Benchmark for famatinite Cu3SbS4

### Lattice constant c
| source | value | notes |
|---|---|---|
| DFT-PBEsol | 10.65 Å | calculated |
| DFT-r2SCAN | 10.74 Å | calculated |
| expt. | 10.77 Å | famatinite, 299 K, X-ray diffraction |
| expt. | 10.76 Å | famatinite |
| expt. | 10.762 Å | tetragonal famatinite, ceramic, 300 K, powder XRD |
| expt. | 10.759 Å | powder X-ray diffraction |

### Formation energy
| source | value | notes |
|---|---|---|
| HSEsol | -0.345 eV/atom | calculated |
| vdW-DF3-opt1 | -0.322 eV/atom | calculated |
| DFT-PBE | -0.234 eV/atom | calculated |
| PET-MAD-S 1.6 (machine-learned potential) | -0.334 eV/atom | calculated |
| r2SCAN+rVV10 | -0.309 eV/atom | calculated |
| DFT-PBEsol | -0.267 eV/atom | calculated |
| DFT (LDA) | -0.301 eV/atom | calculated |
| DFT-r2SCAN | -0.311 eV/atom | calculated |
| r2SCAN0 | -0.398 eV/atom | calculated |
| r2SCAN+D4 | -0.366 eV/atom | calculated |
| the RPA on formation and cohesion (on r2SCAN's orbitals) | -0.3 eV/atom | calculated |
| RPA@r2SCAN | -0.365 eV/atom | calculated |
| PET-OMAD-S (machine-learned potential) | -0.264 eV/atom | calculated |
| DFT-HSE06 | -0.326 eV/atom | calculated |
| expt. | -248 kJ/mol, or -0.321 eV/atom | formation enthalpy, powder, 298 K, EMF |
| expt. | -200 kJ/mol, or -0.259 eV/atom | formation enthalpy, 298 K, EMF |

### Lattice thermal conductivity at 300 K
| source | value | notes |
|---|---|---|
| PET-OMAD-S (machine-learned potential) | 6.066 W/(m K) | calculated |
| DFT-r2SCAN | 6.415 W/(m K) | calculated |
| DFT-PBEsol | 7.279 W/(m K) | calculated |
| expt. | 2.7 W/(m K) | thermal conductivity, famatinite, 300 K |
| expt. | 3.96 W/(m K) | thermal conductivity, polycrystal, 300 K |
| expt. | 3.4 W/(m K) | thermal conductivity, polycrystal, 98% dense, 300 K, laser flash |

### Volume
| source | value | notes |
|---|---|---|
| r2SCAN+D4 | 19.09 Å³/atom | calculated |
| PET-OMat-S (machine-learned potential) | 19.84 Å³/atom | calculated |
| DFT-PBE | 19.97 Å³/atom | calculated |
| DFT-r2SCAN | 19.37 Å³/atom | calculated |
| optB88-vdW | 20.55 Å³/atom | calculated |
| DFT (LDA) | 18.61 Å³/atom | calculated |
| DFT-PBEsol | 18.96 Å³/atom | calculated |
| vdW-DF3-opt1 | 19.19 Å³/atom | calculated |
| PET-MAD-S 1.6 (machine-learned potential) | 19.37 Å³/atom | calculated |
| revPBE | 20.55 Å³/atom | calculated |
| DFT-HSE06 | 19.71 Å³/atom | calculated |
| HSEsol | 18.96 Å³/atom | calculated |
| r2SCAN+rVV10 | 19.11 Å³/atom | calculated |
| vdW-DF2 | 22.7 Å³/atom | calculated |
| expt. | 19.55 Å³/atom | diffraction |
| expt. | 19.49 Å³/atom | diffraction |

### Band gap
| source | value | notes |
|---|---|---|
| DFT-r2SCAN | 0.00 eV | calculated |
| DFT (LDA) | 0.00 eV | calculated |
| AM05 | 0.00 eV | calculated |
| r2SCAN-L | 0.00 eV | calculated |
| revPBE | 0.00 eV | calculated |
| BLYP | 0.00 eV | calculated |
| DFT-HSE06 | 0.43 eV | calculated |
| r2SCAN+D3(BJ)+SOC | 0.00 eV | calculated |
| PBEsol+D3 | 0.00 eV | calculated |
| r2SCAN+rVV10 | 0.00 eV | calculated |
| DFT-PBEsol | 0.00 eV | calculated |
| TPSS | 0.00 eV | calculated |
| DFT-PBE | 0.00 eV | calculated |
| HSEsol | 0.77 eV | calculated |
| expt. | 0.74 eV | famatinite, 298 K |
| expt. | 0.9 eV | tetragonal famatinite, ceramic, 300 K, diffuse reflectance |

### Density
| source | value | notes |
|---|---|---|
| r2SCAN+rVV10 | 4.78 g/cm³ | calculated |
| HSEsol | 4.82 g/cm³ | calculated |
| HSE06+D3 | 4.87 g/cm³ | calculated |
| DFT-r2SCAN | 4.72 g/cm³ | calculated |
| DFT-PBE | 4.58 g/cm³ | calculated |
| r2SCAN0 | 4.72 g/cm³ | calculated |
| DFT-PBEsol | 4.827 g/cm³ | calculated |
| DFT-HSE06 | 4.64 g/cm³ | calculated |
| expt. | 4.69 g/cm³ | famatinite, 299 K, X-ray cell volume |
| expt. | 4.687 g/cm³ | famatinite, 299 K, X-ray density |
| expt. | 4.635 g/cm³ | famatinite, 300 K |
| expt. | 4.66 g/cm³ | famatinite |